DFT results

Calculations on Nb2WMo2 (C2/m) with PET-MAD-S 1.6 (machine-learned potential) yield a volume of 17 Å³ per atom. Calculations on CdHg3S4 (P-43m) with PET-OMAD-S (machine-learned potential) yield a volume of 25 Å³ per atom. With SevenNet-l3i5 (machine-learned potential), we obtain for TiNbGe4 (F222) a volume of 16 Å³ per atom. Calculations on CoFe (P21/m) with GGA-PBEsol yield a volume of 11 Å³ per atom. When CoFe (Pm-3m) is measured, the volume is 11.66 Å³/atom (diffraction). With rigid-ion Morse (force field), we obtain for CoMg2Zn2O5 (Imm2) a volume of 9 Å³ per atom. Calculations on BaSrCaMoO6 (F-43m) with GGA-PBE yield a volume of 15 Å³ per atom. Calculations on BaRhAgAs2 (I-4m2) with GGA-PBE yield a volume of 23 Å³ per atom. Calculations on RbCdF3 (Pm-3m) with revPBE+D3 yield a volume of 19 Å³ per atom. Calculations on SnGe2SeTe2 (P3m1) with GGA-PBE yield a volume of 28 Å³ per atom. With WC, we obtain for MgZn2Si3N6 (P31m) a volume of 11 Å³ per atom. Calculations on Y2ScAlO6 (R-3) with vdW-DF-C09 yield a volume of 11 Å³ per atom. Calculations on ZnCd3Te4 (P-43m) with LDA yield a volume of 31 Å³ per atom. Calculations on SnSi3 (Cm) with GFN1-xTB (tight binding) yield a volume of 24 Å³ per atom. With PET-OMat-S (machine-learned potential), we obtain for Cs2LiSbI5Br (Pm) a volume of 46 Å³ per atom. Calculations on TiNbO4 (I-4m2) with GGA-PBE yield a volume of 13 Å³ per atom. With EAM (force field), we obtain for W2Mo5 (R-3m) a volume of 16 Å³ per atom.